rock-salt SrSe (space group Fm-3m); CHGNet 0.3.0+D3(BJ) (machine-learned potential); volume per atom 30 Å³ per atom; vs experiment: volume = 30.23 Å³/atom (diffraction)
BaPbHf2O6 (space group Pmm2); MACE-MPA-0 (machine-learned potential); lowest optical phonon frequency at Γ (imaginary shown as negative) 28.75 cm^-1
TiO2 (anatase); HSE06; theoretical lowest direct band-gap energy E_dir 3.833 eV; vs experiment: smallest direct gap = 3.5 eV (anatase)
In2Ga3AlSb6 (space group P3m1); SevenNet-l3i5 (machine-learned potential) (remark: without LO-TO splitting); maximum zone-center phonon frequency (no LO-TO splitting) 253 cm^-1
K3Ag2MnF9 (space group P4/mmm); r²SCAN; net spin moment 0.3 μ_B/atom
C, sheet; AM05 (remark: without LO-TO splitting); maximum zone-center phonon frequency (no LO-TO splitting) 1588 cm^-1
tetragonal PbTiO3 (space group P4mm), on the lattice of BaTiO3; PBE; static relative permittivity 147; vs experiment: unstrained PbTiO3 (perovskite, P4mm): static permittivity = 200 (approximate value)
Pb4Sn2P2O13 (space group Imm2); SevenNet-l3i5 (machine-learned potential); enthalpy of formation -1.5 eV/atom
Ru3Co3Al2 (space group P-6m2); vdW-DF2 (remark: doubtful); volume per atom 14 Å³ per atom
WMo3Ir2Pt2 (space group Pmm2), ε_[010] = +1.2%, uniaxial; RPBE; average DOS within approximately ±0.2 eV of the Fermi level 0.536 states/eV per atom
CoPtNi (space group P3m1); r²SCAN (remark: doubtful: it includes the strain energy of another functional's geometry); enthalpy of formation 0.0 eV/atom
wolframite-type NiWO4, +0.75% biaxial strain parallel to (001); PW91; electron band mass 1.01 m_0